Calculations on the BaCuSeF (100) surface [P4/nmm] (4.2 Å thick) with r²SCAN yield an EA of 2.36 eV. Calculations on the NaCl-type SnSe (110) surface (12.6 Å thick) with PBEsol yield an EA of 4.13 eV. When SnSe (orthorhombic (GeS-type, Pnma)) is measured, the electron affinity is 4.03 eV ((100) face, photoemission plus optical absorption).